La2PdCuGe2 (P-6m2, No. 187) by r²SCAN+SOC => DOS within ~0.2 eV of E_F 0.491 states/eV per atom
Ca4InSb (P4/mmm, No. 123), (101) slab, film thickness 4.3 Å by r²SCAN+SOC (remark: doubtful: it includes the strain energy of another functional's geometry) => specific surface energy 0.48 J/m^2
Ta2VO6 (P-31m, No. 162) by r²SCAN+SOC => calculated width of the largest electronic gap close to E_F 0.725 eV, calculated E_LUMO − E_HOMO 0.725 eV
Mo4N3 (Imm2), O substituting for N (site 2 of 2), 16.7% O by PBEsol+DMFT => largest lasting magnetic moment of any d shell in the paramagnetic regime 0.099 Bohr magnetons, maximum instantaneous local moment of a d shell 1.720 Bohr magnetons
Zr2NbPt9 (P4/mmm, No. 123), point defect Cu(Pt) (site 2 of 4), 1 of 18 replaced by r²SCAN+rVV10 (remark: doubtful: the average over energy may be far from the value at the Fermi level itself, and can even change the other way) => DOS within ~0.4 eV of E_F 0.750 states/eV per atom
LaScBi2O6 (R3), Cd substituting for Bi (site 2 of 2), 1 in 6 by DFT (PBEsol) => total spin moment m_s of the cell 1 Bohr magnetons, max. atomic spin moment m_s 0.176 Bohr magnetons
InAuCuBi (P3m1, No. 156) by MS-PBEl => DOS within ~0.2 eV of E_F 0.330 states/eV per atom, mean Fermi speed 10.44 10⁵ m/s
Y4RuIr2 (R-3m, No. 166), neutral point defect V(Y) (7-fold site), supercell size: 28 atoms by vdW-DF => DOS within ~0.4 eV of E_F 0.625 states/eV per atom
Pt5NiGeSi2 (C2, No. 5), neutral point defect Si(Ge), 36-atom cell, chemical potentials of the pure elements by HSE06 hybrid DFT (remark: doubtful: it includes the strain energy of another functional's geometry) => energy of formation -0.76 eV
LaCu2F6 (C2/m), (110) surface, 14.7 Å film by WC (remark: doubtful: it includes the strain energy of another functional's geometry) => specific surface energy 0.33 J/m^2
Ti5Sn3 (P6_3/mcm, No. 193), point defect Bi(Ti) (8-fold site), 1 of 20 replaced by r2SCAN meta-GGA => DOS within ~0.4 eV of E_F 0.865 states/eV per atom
NbMo3C2N2 (P-6m2, No. 187), neutral point defect Nb(Mo) (next to 3 C and 3 N), supercell size: 32 atoms by HSE06 hybrid DFT => DOS within ~0.4 eV of E_F 0.195 states/eV per atom
HgZn2S2Te (P3m1, No. 156), point defect Se(Te) (next to 4 Zn), 1 of 8 replaced by DFT-LDA (remark: doubtful: it includes the strain energy of another functional's geometry) => energy of substitution -0.73 eV
PbGe4O9 (C2), neutral O vacancy (site 5 of 5), 28-atom cell by DD-RSH-CAM => calculated width of the largest electronic gap close to E_F 4.899 eV, calculated E_LUMO − E_HOMO 4.899 eV
Sc6PtBi2 (P31m), neutral Pt interstitial, 27-atom cell, from the pure elements by optB88-vdW (remark: doubtful: it includes the strain energy of another functional's geometry) => energy of formation -0.83 eV
YVO4 (Cmcm) by TPSS => calculated width of the largest electronic gap close to E_F 3.422 eV, calculated E_LUMO − E_HOMO 3.422 eV [experiment: YVO4 (I41/amd): band gap 3.78 eV (optical absorption)]
ordered Cs0.5K0.5TlSe2 (I422, No. 97) by DFT (PBEsol) => E_f -0.63 eV atom⁻¹
FeIr3 (Pm-3m), Cu substituting for Fe, 1 in 8 by WC => DOS within ~0.4 eV of E_F 1.272 states/eV per atom, spin polarization ratio near the Fermi energy 20.68 %, total spin moment m_s of the cell 18.31 Bohr magnetons, max. atomic spin moment m_s 2.444 Bohr magnetons
BaAl2Si2 (I4/mmm, No. 139) by DFT-LDA => calculated E_gap 0.00 eV
Sr2Ag2Ge (C2/c, No. 15) by rev-vdW-DF2 (remark: doubtful: it includes the strain energy of another functional's geometry) => E_f -0.37 eV atom⁻¹
BiSb3Se4Te2 (P1), P substituting for Sb (site 2 of 3), 1 in 9 by SevenNet-0+D3(BJ) (machine-learned potential) => energy of substitution 0.99 eV
LiSrP (P6_3/mmc, No. 194), (11-20) slab, film thickness 4.3 Å by PET-MAD-S 1.6 (machine-learned potential) => specific surface energy 0.77 J/m^2
ordered HfAs0.5P0.5 (R-3m, No. 166), (10-10) slab, film thickness 6.4 Å by HSE06 hybrid DFT => calculated E_gap 0.00 eV
In5Al2Sb7 (Cm, No. 8), point defect B(Al) (site 1 of 2), 1 of 6 replaced by DFT (PBEsol) => energy of substitution 2.23 eV